Calculations on orthorhombic S$_{5}$Ta$_{2}$ (Pmmn, orthorhombic) with MACE-MPA-0 (machine-learned potential) (remark: doubtful: it relaxed to a cell whose proportions differ from the given one's by over 8%) yield a lowest ω$_{opt}$(Γ) (< 0 if imaginary) of 12.14 cm-1.
Calculations on Ta (Im-3m) with DFT-PBEsol yield an atomic volume of 17.7 Å^3/atom. Measurements on Ta (Im-3m) find a volume of 18.01 Å³/atom (diffraction).
Calculations on cubic KO$_{3}$W (Pm$\bar{3}$m, cubic) with DFT-PBEsol yield an electronic DOS in a window of about ±0.2 eV centered on the Fermi energy of 0.200 states/eV per atom.
With RPBE, we obtain for orthorhombic Hf$_{3}$PbSe$_{8}$ (Cmmm, orthorhombic) (+1.5% uniaxial deformation along [010], cell otherwise fixed) (remark: doubtful) an electronic DOS in a window of about ±0.4 eV centered on the Fermi energy of 0.443 states/eV per atom.
Calculations on LaCuOS (P4/nmm) (-1% biaxial strain in the (001) plane) with PET-OMAD-S (machine-learned potential) yield a strain energy of 1.957 meV atom⁻¹ and a mean in-plane stress (negative in compression) of -1.917 GPa.
Calculations on rock salt ClLi (Fm$\bar{3}$m, cubic) with DFT-PBE yield a modulus of rigidity (Hill average) of 20.60 GPa, an E$_{VRH}$ of 50.93 GPa, an elastic tensor component C$_{11}$ of 52.68 GPa, an elastic tensor component C$_{12}$ of 21.88 GPa, an elastic tensor component C$_{44}$ of 25.04 GPa and a ν$_{VRH}$ of 0.236. Measurements on it find a shear modulus of 19.23 GPa (rock salt, 295 K, Hill average of measured single-crystal constants, ultrasonic pulse), a Young's modulus of 47.97 GPa (NaCl structure, polycrystal, 298 K, Voigt-Reuss-Hill average of single-crystal constants, from single-crystal elastic constants), a C11 of 49.43 GPa (NaCl structure, single crystal, 298 K, adiabatic, ultrasonic), a C12 of 23.1 GPa (single crystal, 295 K), a C44 of 24.6 GPa (single crystal, 300 K) and a Poisson's ratio of 0.245 (298 K).
Calculations on Co2GeSi (P4/mmm) (at 8 GPa) with DFT-PBEsol (remark: doubtful) yield an avg. Fermi velocity v$_{F}$ of 3.502 10⁵ m/s.
With DFT-PBE, we obtain for tetragonal Ge$_{2}$Sn (I$\bar{4}$m2, tetragonal) an atomic volume of 27.9 Å^3/atom.
With DFT (LDA), we obtain for monoclinic IrNiPt$_{2}$Si$_{4}$ (Pm, monoclinic) (biaxial ε$_{∥}$ = -1.5%, (100) plane) an electronic DOS in a window of about ±0.2 eV centered on the Fermi energy of 0.238 states/eV per atom, a strain energy of 6.948 meV atom⁻¹ and a mean in-plane stress (negative in compression) of -5.130 GPa.
With DFT-PBEsol, we obtain for trigonal FeMgTe$_{2}$ (P3m1, trigonal) a density of 4.705 g/cm³, a mean nearest-neighbor separation of 2.650 Å, a unit-cell parameter a of 4.387 Å, a unit-cell parameter c of 21.30 Å and a ⟨d⟩ from the Fe site to its 4 NNs of 2.607 Å.
Calculations on Al3P3N8 (P-6) with SevenNet-l3i5 (machine-learned potential) yield a modulus of rigidity (Hill average) of 87.72 GPa, an E$_{VRH}$ of 228.1 GPa, an elastic tensor component C$_{11}$ of 306.5 GPa, an elastic tensor component C$_{12}$ of 149.9 GPa, an elastic tensor component C$_{13}$ of 88.92 GPa and an elastic tensor component C$_{33}$ of 451.4 GPa.
With DFT-PBEsol, we obtain for TiAl2 (Cmmm) (+0.75% uniaxial strain along [001]) an electronic DOS in a window of about ±0.2 eV centered on the Fermi energy of 0.438 states/eV per atom, a strain energy of 0.417 meV atom⁻¹ and a longitudinal stress in uniaxial tension (+) or compression (−) of 1.191 GPa.
With DFT-PBEsol, we obtain for cubic NZr a compression modulus of 270 GPa. When it is measured, the bulk modulus is 248 GPa.
Calculations on an ultrathin sheet of S$_{2}$V with DFT-PBE yield an electron work function of 5.52 eV.
With PBE+D3(BJ), we obtain for rhombohedral CGe (R$\bar{3}$m, rhombohedral) (external pressure of 4.5 GPa) an atomic volume of 13.8 Å^3/atom.
Calculations on monoclinic N$_{2}$SrZn$_{2}$ (P2/m, monoclinic) with DFT-PBEsol yield an atomic volume of 14.5 Å^3/atom.
Calculations on MgCd2Zn2Te5 (Imm2) (+1% biaxial strain in the (001) plane) with DFT (LDA) yield an orientationally averaged effective hole mass (harmonic average) of 0.207 m_0.
Calculations on orthorhombic ClCsI$_{2}$Sn (Pmmm, orthorhombic) (ε_[010] = -1%, uniaxial) with PBE+D3(BJ) yield an atomic volume of 41.4 Å^3/atom.
Calculations on smithsonite (ZnCO3) (R-3c) (-3.6% uniaxial strain along [0001]) with AM05 yield a calculated band gap E$_{g}$ of 3.87 eV.
With DFT-PBE, we obtain for cubic B$_{6}$La (Pm$\bar{3}$m, cubic) (biaxial ε$_{∥}$ = -1.5%, (001) plane) an electronic DOS in a window of about ±0.2 eV centered on the Fermi energy of 0.122 states/eV per atom.
With DFT-PBE, we obtain for tetragonal Se$_{5}$V$_{2}$ (I4/mmm, tetragonal) a density of 3.396 g/cm³, a mean nearest-neighbor separation of 2.331 Å, a unit-cell parameter a of 6.474 Å, a unit-cell parameter c of 11.59 Å and a ⟨d⟩ from the Se site to its 2 NNs of 2.353 Å.
With HSE06@PBE, we obtain for an ultrathin sheet of HfS$_{2}$ (+3% equibiaxial in-plane strain) an ionisation energy of 7.18 eV.
With DFT-PBE, we obtain for Cs2Pb2Br3I3 (Pmmm) (remark: doubtful: it includes the strain energy of another functional's geometry) a formation enthalpy of -1.40 eV atom⁻¹.
Calculations on rhombohedral ordered CdSe$_{0.5}$Te$_{0.5}$ (R3m, rhombohedral) (lattice parameters set to Hg$_{2}$SeTe values) with PET-OMat-S (machine-learned potential) yield an elastic tensor component C$_{44}$ of 11.94 GPa, a ν$_{VRH}$ of 0.319, a longitudinal sound velocity v$_{l}$ (polycrystalline) of 3.147 km/s, a transverse sound velocity v$_{t}$ of the polycrystalline aggregate of 1.623 km/s and an elastic Debye temperature θ$_{D}$ of 167.1 K.
Calculations on YScGaN3 (P3m1) (on the lattice of YScInN3) with DFT-PBEsol yield a mean nearest-neighbor separation of 2.303 Å and a ⟨d⟩ from the Ga site to its 6 NNs of 2.271 Å.
Calculations on orthorhombic IrSeTe (Pmn2$_{1}$, orthorhombic) with PET-MAD-S 1.6 (machine-learned potential) yield an atomic volume of 22.0 Å^3/atom.
Calculations on BaCaZr2O6 (P4/mmm) with DFT-PBE yield a structural energy difference relative to the Amm2 form of 21.26 meV atom⁻¹.
With PET-OMat-S (machine-learned potential), we obtain for trigonal ordered K$_{0.5}$Li$_{0.5}$S (P3m1, trigonal) a lowest ω$_{opt}$(Γ) (< 0 if imaginary) of -102.8 cm-1.
Calculations on alpha-NiS with LAK yield a calculated band gap E$_{g}$ of 0.00 eV. As measured, it has a band gap of 0.15 eV (hexagonal NiAs-type, low-temperature phase, single crystal, optical reflectivity).
Calculations on cubic InLi$_{3}$ (Fm$\bar{3}$m, cubic) (ε_[110] = +3%, uniaxial) with WC yield an electronic DOS in a window of about ±0.2 eV centered on the Fermi energy of 0.407 states/eV per atom and an avg. Fermi velocity v$_{F}$ of 8.301 10⁵ m/s.
Calculations on trigonal ordered In$_{0.5}$Al$_{0.5}$N (P3m1, trigonal) (ε_[0001] = +0.5%, uniaxial) with PET-MAD-S 1.6 (machine-learned potential) yield an atomic volume of 12.9 Å^3/atom.
Calculations on AlGaSb2 (P4/mmm) with DFT-PBEsol yield an electronic DOS in a window of about ±0.2 eV centered on the Fermi energy of 0.544 states/eV per atom and an avg. Fermi velocity v$_{F}$ of 8.503 10⁵ m/s.